Computed values

Calculations on K₂HSBr in P2₁/m with DFT-r2SCAN yield a calculated maximum bandgap in the neighbourhood of the Fermi energy of 4.047 eV and a calculated occupied-unoccupied gap of 4.047 eV.

With r2SCAN+rVV10, we obtain for Ge2OF4 in Cc a calculated maximum bandgap in the neighbourhood of the Fermi energy of 4.307 eV and a calculated occupied-unoccupied gap of 4.307 eV.

With v2-sregTM, we obtain for HgZnS2 in P-4m2 a calculated maximum bandgap in the neighbourhood of the Fermi energy of 0.744 eV and a calculated occupied-unoccupied gap of 0.744 eV.

Calculations on a neutral boron vacancy in YSrBS₄ in P2₁/m (28-atom simulation cell) with PBE0 (remark: doubtful: the moment doesn't fit the electron count, so bands are partly filled on this k-mesh) yield a calculated maximum bandgap in the neighbourhood of the Fermi energy of 2.515 eV, a calculated occupied-unoccupied gap of 0.000 eV, a total spin moment m_s of the cell of 0.750 μ_B and a largest atomic spin magnetic moment of 0.301 μ_B.

Calculations on beta′-MoO₃ with DD-r2SCANH yield a calculated maximum bandgap in the neighbourhood of the Fermi energy of 3.272 eV and a calculated occupied-unoccupied gap of 3.272 eV. Measurements on MoO3 (Pnma) find a band gap of 2.8 eV (powder, diffuse reflectance).

With DFT-HSE06, we obtain for Mo₂ULi₂O₁₀ in P1̄ a calculated maximum bandgap in the neighbourhood of the Fermi energy of 4.631 eV and a calculated occupied-unoccupied gap of 4.631 eV.

Calculations on selenium on the oxygen site in ScRa₂SbO₆ in Fm3̄m (with 16.7% selenium) with DD-RSH-CAM yield a calculated maximum bandgap in the neighbourhood of the Fermi energy of 2.977 eV and a calculated occupied-unoccupied gap of 2.977 eV.

With HISS, we obtain for a neutral sulfur vacancy (site 2 of 3) in Cd₅PbS₃Te₃ in Cm (36-atom simulation cell) a calculated maximum bandgap in the neighbourhood of the Fermi energy of 1.919 eV and a calculated occupied-unoccupied gap of 1.919 eV.

Calculations on RbZnP in P63/mmc with r2SCAN+SOC yield a calculated maximum bandgap in the neighbourhood of the Fermi energy of 1.088 eV and a calculated occupied-unoccupied gap of 1.088 eV.

With HSE06+D3(BJ), we obtain for ordered GaTe₀.₂₅Se₀.₆₂₅S₀.₁₂₅ in P1 a calculated maximum bandgap in the neighbourhood of the Fermi energy of 1.527 eV and a calculated occupied-unoccupied gap of 1.527 eV.

With DFT-HSE06, we obtain for oxygen on the fluorine site (site 1 of 3) in MnSrF₅ in C2/c (sublattice concentration 1/20) (remark: not the ground state; doubtful: this method may have relaxed the cell to another structure than the given one) a calculated maximum bandgap in the neighbourhood of the Fermi energy of 3.240 eV and a calculated occupied-unoccupied gap of 3.240 eV.

Calculations on jimboite (Mn₃B₂O₆) with r2SCAN+rVV10 (remark: not the ground state) yield a calculated maximum bandgap in the neighbourhood of the Fermi energy of 1.787 eV and a calculated occupied-unoccupied gap of 1.787 eV.

Calculations on MgZnS2 in I-42d with evGW0@r2SCAN yield a calculated maximum bandgap in the neighbourhood of the Fermi energy of 4.385 eV and a calculated occupied-unoccupied gap of 4.385 eV.

Calculations on tellurium on the vanadium site in ilmenite-type VCuO₃ in R3̄ (sublattice concentration 1/8) with mBEEF yield a calculated maximum bandgap in the neighbourhood of the Fermi energy of 0.374 eV and a calculated occupied-unoccupied gap of 0.000 eV.

With DFT (LDA), we obtain for lead on the antimony site in half-Heusler RhZrSb (with 25% lead) a calculated maximum bandgap in the neighbourhood of the Fermi energy of 1.097 eV and a calculated occupied-unoccupied gap of 0.000 eV.

Calculations on phosphorus on the copper site in 2H-CuYO₂ in P6₃/mmc (sublattice concentration 1/8) with DFT-HSE06 yield a calculated maximum bandgap in the neighbourhood of the Fermi energy of 1.573 eV, a calculated occupied-unoccupied gap of 1.573 eV, a total spin moment m_s of the cell of 2 μ_B and a largest atomic spin magnetic moment of 0.499 μ_B. In the lab, undoped CuYO2 (phase not stated) shows an optical gap of 3.5 eV.

With DFT-HSE06, we obtain for selenium on the germanium site in chalcopyrite ZnGeP₂ (with 6.25% selenium) a calculated maximum bandgap in the neighbourhood of the Fermi energy of 1.105 eV and a calculated occupied-unoccupied gap of 1.105 eV. When undoped ZnGeP2 (chalcopyrite, I-42d) is measured, the band gap is 2.2 eV (298 K).

Calculations on ordered In₁.₅Al₀.₅Se₃ in Cm with DD-r2SCANH yield a calculated maximum bandgap in the neighbourhood of the Fermi energy of 1.375 eV and a calculated occupied-unoccupied gap of 1.375 eV.

With DFT-HSE06, we obtain for gold on the cadmium site (site 1 of 2) in Cd₃BeTe₄ in I4̄2m (sublattice concentration 1/15) a calculated maximum bandgap in the neighbourhood of the Fermi energy of 1.385 eV and a largest atomic spin magnetic moment of 0.168 μ_B.

Calculations on strontium on the calcium site in AgLaCa₂F₈ in I4/mmm (sublattice concentration 1/4) with RS-DDH yield a calculated maximum bandgap in the neighbourhood of the Fermi energy of 7.874 eV and a calculated occupied-unoccupied gap of 7.874 eV.

Calculations on ordered Ga₀.₅Al₀.₅P₀.₅As₀.₅ in P3m1 with DFT-HSE06 yield a calculated maximum bandgap in the neighbourhood of the Fermi energy of 1.961 eV and a calculated occupied-unoccupied gap of 1.961 eV.

Calculations on a neutral tellurium vacancy in CdPb₂SeTe₂ in P3̄m1 (24-atom simulation cell) with M05-2X (remark: doubtful) yield a calculated maximum bandgap in the neighbourhood of the Fermi energy of 2.040 eV and a calculated occupied-unoccupied gap of 2.040 eV.

With r2SCANh, we obtain for chlorine on the oxygen site (next to 1 Ru) in hexagonal perovskite Ru₂CaBa₃O₉ (sublattice concentration 1/18) (remark: not the ground state; doubtful) a calculated maximum bandgap in the neighbourhood of the Fermi energy of 0.374 eV.

Calculations on aluminum on the indium site in InNa₅S₄ in P2₁/m (sublattice concentration 1/4) with DD-r2SCANH yield a calculated maximum bandgap in the neighbourhood of the Fermi energy of 4.387 eV and a calculated occupied-unoccupied gap of 4.387 eV.

Calculations on Rh substituting for P in Ag3PS4 in Pmn21 (1 in 4) with DFT-HSE06 yield a calculated maximum bandgap in the neighbourhood of the Fermi energy of 1.219 eV and a calculated occupied-unoccupied gap of 1.219 eV. Experimentally, undoped Ag3PS4 (Pmn21) has an optical gap of 2.43 eV (at room temperature, by diffuse reflectance).

With mBEEF, we obtain for a neutral gallium-on-indium antisite defect (site 1 of 2) in GaIn₃Sc₂N₆ in C2/m (36-atom simulation cell) a calculated maximum bandgap in the neighbourhood of the Fermi energy of 0.841 eV and a calculated occupied-unoccupied gap of 0.841 eV.

With DFT-HSE06, we obtain for a neutral cesium-on-potassium antisite defect in SnZnKCs in Amm2 (32-atom simulation cell) a calculated maximum bandgap in the neighbourhood of the Fermi energy of 0.844 eV and a calculated occupied-unoccupied gap of 0.844 eV.

Calculations on P substituting for Se in FrScSe2 in P63/mmc (1 in 16) with DFT-PBEsol yield a calculated maximum bandgap in the neighbourhood of the Fermi energy of 0.896 eV and a calculated occupied-unoccupied gap of 0.000 eV.

Calculations on antimony on the sulfur site (next to 5 Pb and 1 Sr) in Pb₃SrS₄ in Cmmm (sublattice concentration 1/16) with HSE12s yield a calculated maximum bandgap in the neighbourhood of the Fermi energy of 0.988 eV and a calculated occupied-unoccupied gap of 0.000 eV.

Calculations on N substituting for O in K4IrO4 in C2/m (1 in 16) with DFT-HSE06 yield a calculated maximum bandgap in the neighbourhood of the Fermi energy of 2.112 eV, a calculated occupied-unoccupied gap of 2.112 eV and a total spin moment m_s of the cell of 9 μ_B.

Calculations on oxygen on the nitrogen site (site 1 of 7) in Al₃Ga₄N₇ in R3m (with 14.3% oxygen) with DFT-HSE06 yield a calculated maximum bandgap in the neighbourhood of the Fermi energy of 1.428 eV and a calculated occupied-unoccupied gap of 0.000 eV.

With DD-r2SCANH, we obtain for Cu₂RbFrTe₂ in Cm a calculated maximum bandgap in the neighbourhood of the Fermi energy of 1.780 eV and a calculated occupied-unoccupied gap of 1.780 eV.